crystal, space group, system, functional, remark, result, expt.
ε-FeSi, -, -0.5% equibiaxial strain in (111), CHGNet 0.3.0 (machine-learned potential), -, strain energy 0.288 meV atom⁻¹; average in-plane stress (σxx + σyy)/2 (tensile > 0) -0.871 GPa, -
ZrSi2, I4/mmm, -, r2SCAN, -, ρ 4.980 g/cc; ⟨dNN⟩ 2.656 Å; lattice parameter along the a axis 3.269 Å; unit-cell edge length c 9.198 Å; minimum distance from Zr to any other atom 2.849 Å, "ZrSi2 (C49, Cmcm): density 4.9 g/cm³ (x-ray)"
AlGaIn2P4, I-4, +2% biaxial (100) strain at constant perpendicular cell length, PBE0@PBE, -, theoretical band gap 2.59 eV, "unstrained Al0.25Ga0.25In0.5P (alloy, F-43m): band gap 2.25 eV (disordered alloy, at direct-indirect crossover composition)"
TaO2F, P4_2/mmc, -, HSE06@PBE, -, theoretical band gap 3.88 eV, "TaO2F (perovskite-type with empty A site, Pm-3m): band gap 4.1 eV (powder, diffuse reflectance)"
Sc2Ge2Te5, P-3m1, -0.8% equibiaxial strain in (0001), rev-vdW-DF2, -, strain energy 1.035 meV atom⁻¹; average in-plane stress (σxx + σyy)/2 (tensile > 0) -0.689 GPa, -
GeTe, -, two-dimensional (2D) nanosheet, LDA, -, VBM depth below vacuum 4.28 eV, -
WTa6Si7, C2/m, -, LDA, -, volume per atom 15.4 Å^3/atom, -
Al4PAs2Sb, Cm, -, PBE, without LO-TO splitting, top zone-centre optical mode 400 cm^-1, -
NbScPb2O6, Amm2, +1.5% [100] uniaxial strain, PBEsol, -, lattice parameter along the a axis 8.153 Å; length of lattice vector b 5.767 Å; unit-cell edge length c 5.865 Å; ρ 7.806 g/cc; ⟨dNN⟩ 2.033 Å; shortest bond length from Nb to its first coordination sphere 1.865 Å, -
cubic SnSrO3, Pm-3m, -2% [111] uniaxial strain, PBEsol, -, volume per atom 13.3 Å^3/atom, unstrained SnSrO3 (Pnma): volume 13.07 Å³/atom (diffraction)
Y4LaN5, R-3m, -, PBE, -, bulk modulus B 150 GPa, -
NaH, Fm-3m, "+2.4% uniaxial strain along [001], other dimensions held", TPSS, -, electron effective mass 0.49 m₀, -
CuSnAl4O8, C2/m, -, SevenNet-l3i5 (machine-learned potential), without LO-TO splitting, top zone-centre optical mode 649 cm^-1, -
CaTiS3, P4mm, -, PBE, doubtful: the gap is so narrow that the bands may be inverted, harmonic mean of the directional hole effective masses 0.687 m₀, -
tetragonal GeO2, -, +2.25% equibiaxial strain in (110), GW (G0W0@PBE), -, theoretical band gap 2.25 eV, "unstrained GeO2 (rutile, P42/mnm): band gap 4.68 eV"
rutile-type NiF2, -, -, CHGNet 0.3.0 (machine-learned potential), -, volume per atom 11.5 Å^3/atom, volume 11.11 Å³/atom (diffraction)
GePb4C5, R3m, -, WC, -, average DOS within approximately ±0.2 eV of the Fermi level 0.287 states/eV per atom, -
NbTiN2, C2/m, -0.75% [010] uniaxial strain, AM05, -, average DOS within approximately ±0.2 eV of the Fermi level 0.414 states/eV per atom; strain energy 0.711 meV atom⁻¹; σ_uniaxial (tensile > 0) -2.859 GPa, -
wurtzite MgO, P63mc, +3% shear strain between [11-20] and [1-100], PBEsol, -, lowest optical-branch frequency at the BZ center (negative for an imaginary mode) 187.7 cm^-1; average ε∞ 3.013; n∞ (orientational average) 1.736, "unstrained MgO (Fm-3m): refractive index 1.74 (at 589 nm); unstrained MgO (rocksalt, Fm-3m): electronic permittivity 2.95 (single crystal, 295 K, infrared reflectance)"
rock-salt TiN, Fm-3m, +0.8% uniaxial strain along [111], PBEsol, -, average DOS within approximately ±0.2 eV of the Fermi level 0.408 states/eV per atom; mean Fermi speed 7.223 10⁵ m/s; strain energy 0.731 meV atom⁻¹; σ_uniaxial (tensile > 0) 3.451 GPa, -
GaFeLa2O6, R-3, -, CHGNet 0.3.0 (machine-learned potential), not the ground state; without LO-TO splitting, top zone-centre optical mode 689 cm^-1, -
4H-SiC, P6_3mc, +0.8% equibiaxial strain in (0001), PBE, -, lattice parameter along the a axis 3.119 Å; unit-cell edge length c 10.11 Å; ρ 3.126 g/cc; ⟨dNN⟩ 1.903 Å; shortest bond length from Si to its first coordination sphere 1.900 Å; maximum distance from Si to its first-shell neighbors 1.907 Å, "unstrained SiC (4H, P63mc): a = 3.08 Å (may contain about 1 at% Al, X-ray diffraction), density 3.2 g/cm³"
MnAgRb2F6, Fm-3m, -, MACE-MPA-0 (machine-learned potential), -, volume per atom 17.3 Å^3/atom, -
NbWMo2S8, Pmm2, -, GFN1-xTB (tight binding), -, volume per atom 17.1 Å^3/atom, -
ScInAlN3, P3m1, -, LDA, -, electron effective mass 0.53 m₀, -
KHg2, Imma, "+2.4% uniaxial strain along [100], other dimensions held", PBEsol, -, theoretical band gap 0.00 eV, "unstrained KHg2 (Imma): band gap 0 eV (a metal, no gap)"
PbBi2Te4, I-4m2, at 1.5 GPa, MACE-MPA-0 (machine-learned potential), -, volume per atom 35.4 Å^3/atom, -
8H-ZnS, P63mc, +1.6% biaxial strain in the (0001) plane, PBE, -, harmonic mean of the directional hole effective masses 0.373 m₀; strain energy 4.052 meV atom⁻¹; average in-plane stress (σxx + σyy)/2 (tensile > 0) 2.181 GPa, "unstrained ZnS (wurtzite, P63mc): hole mass 0.6 m_e"
ordered Ti0.5Zr0.5O2, Cmmm, -, r2SCAN, -, volume per atom 11.6 Å^3/atom, -
Bi8Te9, R-3m, "+2.25% uniaxial strain along [11-20], other dimensions held", GFN1-xTB (tight binding), -, strain energy 3.841 meV atom⁻¹; σ_uniaxial (tensile > 0) 1.646 GPa, -
MoNbO5, I4mm, -, revPBE, -, E_form -2.07 eV per atom, -
NiTiSi2, Pmn2_1, -, MACE-MPA-0 (machine-learned potential), -, E_form -0.57 eV per atom, -